PET-OMat-S (machine-learned potential) predicts that Sn3GeSi6 (space group R3m, no. 160) has a V/N of 25.1 Å³ per atom. MACE-MPA-0 (machine-learned potential) predicts that Mg2Si2PSbAs2 (space group C2, no. 5) ((001) in-plane biaxial strain of +1.5%) has a V/N of 25.0 Å³ per atom. HSE06 gives LaAg5 (space group P6/mmm, no. 191) a V/N of 21.7 Å³ per atom. HSE06 predicts that Co2Ni3Cu (space group P4/mmm, no. 123) has a V/N of 11.3 Å³ per atom. PBEsol predicts that RbBiSTe (space group R3m, no. 160) has a V/N of 32.6 Å³ per atom. LDA gives HfSn3S3Se5 (space group P3m1, no. 156) ([11-20] axis strained uniaxially by +1.5%) a V/N of 23.5 Å³ per atom. r2SCAN+D3(BJ)-ATM gives MgScNO (space group P4/mmm) a V/N of 10.5 Å³ per atom. r2SCAN+rVV10 gives CuSnF6 (space group P-1, no. 2) ([010] axis strained uniaxially by -4.5%) a V/N of 12.2 Å³ per atom. As measured, unstrained CuSnF6 (P-1) has a volume of 13.44 Å³/atom (diffraction).